Simulation summary

At the r2SCAN+U level, orthorhombic KTiF4 in Cmcm shows a calculated least direct gap of 2.19 eV. According to PBE, monoclinic MnV2O6 (manganese(II) metavanadate) in C2/m has a calculated least direct gap of 0.79 eV. When MnV2O6 (C2/m) is measured, the smallest direct gap is 1.44 eV (powder, diffuse reflectance). At the HSE06 level, rhombohedral NaLaTc2O6 in R32 shows a calculated least direct gap of 2.70 eV and a density of 6.36 g/cm³. According to r2SCAN, LiLaTiO4 in I-4 has a calculated least direct gap of 4.62 eV. At the HSE06 level, hexagonal NaBeN in P63/mmc shows a calculated least direct gap of 2.34 eV. According to r2SCAN, LiGaF4 in Cmmm has a calculated least direct gap of 6.62 eV. According to r2SCAN+rVV10, trigonal LiC8I in P3 has a calculated least direct gap of 0.19 eV. At the HSE06 level, orthorhombic BeAl2O4 (beryllium aluminum oxide) in Pnma shows a calculated least direct gap of 8.33 eV. When it is measured, the band gap is 9.0 eV (approximate value). According to r2SCAN+rVV10, As2PoTe2 in C2/m has a calculated least direct gap of 0.46 eV. According to r2SCAN+D4, P5N5Cl10 in P1 has a calculated least direct gap of 4.68 eV. According to HSE06, orthorhombic Ba2OI2 in Ibam has a calculated least direct gap of 4.37 eV. According to r2SCAN+rVV10, rhombohedral Cr2RhVS6 in R-3 has a calculated least direct gap of 0.91 eV. According to HSE06, hexagonal SbSiI7 in P63 has a calculated least direct gap of 2.91 eV. At the HSE06 level, Cs2CdI2Cl2 in I4/mmm shows a calculated least direct gap of 3.41 eV. According to PBE, hexagonal RbSe in P-62m has a calculated least direct gap of 1.18 eV. According to HSE06, Li2FeO3 in Cc has a calculated least direct gap of 2.18 eV and a density of 3.88 g/cm³.